First-principles data

PBE gives the (110) face of ordered Sc₀.₈Al₀.₂N [I4/mmm, tetragonal] (8.8 Å film) a theoretical band gap of 0.38 eV.
rVV10 predicts that FeNbS₄ [P6̄m2, hexagonal] has a lattice constant a of 3.303 Å and a lattice constant c of 11.72 Å.
PBE predicts that the (001) surface of gamma-LiFeO2 [I41/amd] (8.4 Å film) (remark: not the ground state) has a work function of 4.39 eV.
PBEsol predicts that Si substituting for Al (next to 8 Al and 4 Ta) in Ta3Al5 [P4/mmm] (10% Si) has a density of states within about 0.4 eV of the Fermi level of 0.464 states/eV per atom.
Experiment gives Al3GaO6 (alloy, R-3c) a band gap of 7.88 eV (film, XPS energy-loss onset). HSE06 predicts that Al3GaO6 [R3] has a theoretical band gap of 6.73 eV.
PBE gives a neutral S-on-Se antisite in NbWS2Se2 [P-6m2] (24-atom cell) a density of states within about 0.4 eV of the Fermi level of 0.385 states/eV per atom.
PBE+D3(BJ) gives a 2D sheet of Hf₂S₆Zr [P3̄1m, trigonal] (2 layers) an electron affinity of 5.26 eV.
PBEsol predicts that the (100) face of tetragonal As₂BaNi₂ (12.2 Å film) has a mean distance to the nearest neighbour of 2.507 Å, a distance between the film's outermost nuclei of 10.54 Å and a shortest distance between two atoms of 2.257 Å.
PBEsol predicts that the (112̄0) face of AlGa₂InSb₄ [R3m, rhombohedral] (6.6 Å film) has a surface energy of 0.54 J/m².
rVV10 gives N substituting for C (site 5 of 5) in Sn6C5Ge [P3m1] (1 in 15) a substitution energy of -0.48 eV.
PBEsol gives a Bi-for-Zr substitution (BiZr) in ordered Zr₀.₅Ti₀.₅H₂ [C2/m, monoclinic] (1 in 4) a substitution energy of 4.42 eV.
PBEsol+D3 gives the (112̄0) face of AsGa₃PSb [P3m1, trigonal] (4.1 Å film) (remark: doubtful: it includes the strain energy of another functional's geometry) a surface energy of 0.68 J/m².